Simulation summary

crystal  symmetry  case  functional  remark  result  measured
cubic Laves phase HfV$_{2}$  -  -  MS2  -  site-resolved spin magnetic moment of V 0.47 μ_B  -
rock-salt KI  -  -  r²SCAN+D4  -  atomic volume 43.9 Å^3/atom  volume = 43.78 Å³/atom (diffraction)
PtAs2  Pa-3  on the r2SCAN structure  r²SCAN0  -  calculated bandgap 1.24 eV  band gap = 0.8 eV (polycrystal, thermal gap, approximate, sintered sample, from 700-1000 K data, resistivity vs temperature)
Hg$_{3}$Se$_{2}$Br$_{2}$  C2/m, no. 12  -  RPBE  it relaxed far from the starting structure  calculated bandgap 1.79 eV  band gap = 2.22 eV (direct)
LiBa4Ta3O12  P63mc  -  revPBE+D3  -  calculated smallest valence-to-conduction band separation at the same k-point 3.26 eV  -
zinc-blende ZnS  F-43m  -  B3LYP  -  effective isotropic shear modulus μ 35.1 GPa; polycrystalline elastic modulus E 89.8 GPa; isotropic Poisson's ratio 0.280; elastic constant C$_{11}$ 97.6 GPa; elastic constant C$_{12}$ 53.3 GPa; elastic constant C$_{13}$ 53.3 GPa  shear modulus = 32.3 GPa (sphalerite, isotropic polycrystal average), Young's modulus = 74 GPa (polycrystal, CVD, treated at high temperature and pressure), Poisson's ratio = 0.32 (polycrystal, 293 K, multispectral grade), C11 = 107.9 GPa (cubic, single crystal, 298 K), C12 = 65.34 GPa (cubic, single crystal, 298 K, constant E)
spinel MnCr$_{2}$S$_{4}$  Fd-3m, no. 227  -  optB88-vdW  -  magnetic moment 0.14 μB per atom  saturation moment per atom = 0.171 μB (spinel, canted Yafet-Kittel spin structure)
NH$_{4}$Cl phase III  -  -  revPBE  -  elastic constant C$_{33}$ 36.9 GPa; elastic constant C$_{44}$ 4.0 GPa; elastic constant C$_{66}$ 4.0 GPa  -